crystal	space group	functional	bulk modulus [GPa]	measured
Ti3Se4 (titanium selenide)	P6_3/m	r2SCAN	56	-
CoAl2Si2	C2/m	r2SCAN	135	-
intermetallic Ba2Mg6Sn3	P-62m	r2SCAN	37	-
intermetallic CaLa2Ni6	P6/mmm	r2SCAN	89	-
TiVGaN (titanium vanadium gallium nitride)	P-3m1	r2SCAN	182	-
Lu2Ir3Si (lutetium iridium silicide)	R-3m	r2SCAN	200	-
Ta2OsB2	P4/mnc	r2SCAN	322	-
La2YO3 (lanthanum yttrium oxide)	C2/m	r2SCAN+rVV10	126	-
Ta4NiGa	I422	r2SCAN	215	-
GaGe6Te8	R-3	r2SCAN+rVV10	24	-
B20 NiSi	P213	PBEsol	200	bulk modulus = 161 GPa (powder, diamond anvil cell XRD at room temperature)
HfZr2Si2 (hafnium zirconium silicide)	P4/mbm	r2SCAN	142	-
Ba2PrGaS5 (barium praseodymium gallium sulfide)	Ima2	r2SCAN	52	-
inverse spinel diiron nickel tetraoxide	P4_122	r2SCAN+U+rVV10	202	NiFe2O4 (Fd-3m): bulk modulus = 198.2 GPa (single crystal, from measured single-crystal elastic constants)
K2Pt3Te4	Fmmm	r2SCAN+rVV10	25	-
CsLaCdSe3 (cesium lanthanum cadmium selenide)	Cmcm	r2SCAN+rVV10	24	-